Simulation summary

Crystal	Symmetry	System	experiment	Theory	Remark	Result
Ca₄AuGa	P4/mmm	-	-	r2SCAN	-	formation energy from the elements -0.47 eV per atom
TiPdSi	Pnma	-	a = 6.324, b = 3.779, c = 7.394 Å (quoted from experiment, on the paper's own axes)	PBEsol	-	ρ 6.984 g/cm^3; avg. NN distance r_NN 2.471 Å; unit cell dimension a 6.284 Å; length of lattice vector b 3.752 Å; lattice parameter c 7.356 Å; mean distance between the palladium site and the 12 closest atoms 2.732 Å
MgIr₂Sn₂	P3̄m1	-0.75% biaxial strain in the (11-20) plane	-	r2SCAN	without LO-TO splitting	highest Γ-point phonon frequency 306 cm⁻¹
Au₃Ag	Cmmm	-	-	HSE06	-	calculated bandgap energy 0.00 eV
Pb₄At₅I₃	Cm	-	-	rev-vdW-DF2	doubtful: it includes the strain energy of another functional's geometry	formation energy from the elements -0.79 eV per atom
RuNi₂Cu	P6̄m2	-0.5% biaxial strain in the (11-20) plane	-	PBEsol	without LO-TO splitting	highest Γ-point phonon frequency 295 cm⁻¹
ZnAl₂Te₄	P4̄2m	-	-	evGW0@PBEsol	-	calculated minimum direct band gap 2.387 eV
KNaLi₂Se₂	P4mm	-	-	r2SCAN0	-	calculated minimum direct band gap 4.221 eV; median ħω of optical transitions 7.994 eV